Simulation summary

1. orthorhombic perovskite CaCoO3 (Pnma): r2SCAN+U calculated density 4.53 g/cm^3, energy relative to the most stable decomposition products 102 meV atom⁻¹, electronic density of states at the Fermi level N(EF) 0.04 per eV per atom
2. CoMn2Ca2Si3 (P4/nmm): r2SCAN formation enthalpy -0.50 eV atom⁻¹
3. Na2GeO3 (Cmc2_1): HSE06 calculated Eg (direct) 5.16 eV, calculated density 3.31 g/cm^3, energy relative to the most stable decomposition products -62 meV atom⁻¹; vs measured: density 3.31 g/cm³ (orthorhombic)
4. Os2Y3Si3 (Cmcm): r2SCAN calculated density 7.89 g/cm^3, energy of cohesion 6.17 eV atom⁻¹, electronic density of states at the Fermi level N(EF) 0.33 per eV per atom
5. NbMn2La3O9 (P-3m1): r2SCAN+U calculated density 6.29 g/cm^3
6. Fe3MgGe2 (P6/mmm): PBE calculated density 6.40 g/cm^3, energy relative to the most stable decomposition products 101 meV atom⁻¹, energy of cohesion 4.01 eV atom⁻¹, electronic density of states at the Fermi level N(EF) 0.65 per eV per atom
7. PdNiS2 (Pm): PBE V/N 16.2 Å³ per atom
8. Ti2NCl2 MXene: r2SCAN+rVV10 net magnetization 0.00 μB/atom
9. Sr2NI (R-3m): HSE06 calculated band gap Eg 2.84 eV
10. Li5MnN4 (Pmmn): r2SCAN net magnetization 0.00 μB/atom
11. TiAl2BeO6 (P-1): r2SCAN net magnetization 0.00 μB/atom
12. CrErB4 (Cmmm): PBE (remark: 4f moments left out) largest atom-resolved magnetic moment 0.92 Bohr magnetons, net magnetization 0.00 T, absolute spin polarisation at the Fermi level 0.0 %, FM stabilisation energy against the most favourable competing order -43 meV per magnetic atom
13. GeMo2Si3N8 (P3m1), gap: HSE06, wavelength: 589, thickness: 500: r2SCAN with independent particles and HSE06's gap, where absorption reaches 1 per μm (remark: by direct transitions alone, 0.67 eV above the indirect gap) photon energy at α = 1 × 10⁴ cm⁻¹ 2.41 eV
14. BiYCl6 (P-6): r2SCAN net magnetization 0.00 μB/atom
15. RbPt3B2 (P6/mmm): PBE V/N 15.3 Å³ per atom
16. CuCs2O2 (Ibam): r2SCAN+rVV10 net magnetization 0.00 μB/atom
17. CoAsTe (Pmn2_1): r2SCAN net magnetization 0.00 μB/atom
18. Zr6MnI12 (R-3): r2SCAN+U+rVV10 calculated density 5.52 g/cm^3, energy relative to the most stable decomposition products 59 meV atom⁻¹
19. NiFeO5As (C2/c): PBE+U net magnetization 0.00 μB/atom
20. MgCrN2 (P63/mmc): r2SCAN shear modulus μ 196 GPa, elastic modulus 449 GPa
21. NbNaO3 (P2/m): PBE V/N 13.2 Å³ per atom; vs measured: NbNaO3 (Pbcm): volume 11.92 Å³/atom (diffraction)
22. Sn3Zn3As2P4 (Cm): r2SCAN V/N 23.5 Å³ per atom
23. Na2MnF4 (Pbam): r2SCAN+U (remark: the magnetic order is undecided) largest atom-resolved magnetic moment 4.22 Bohr magnetons, net magnetization 0.00 T, FM stabilisation energy against the most favourable competing order 0.0 meV per magnetic atom
24. K3Co2O7P (P1): PBE calculated density 2.85 g/cm^3, energy relative to the most stable decomposition products 85 meV atom⁻¹, energy of cohesion 4.58 eV atom⁻¹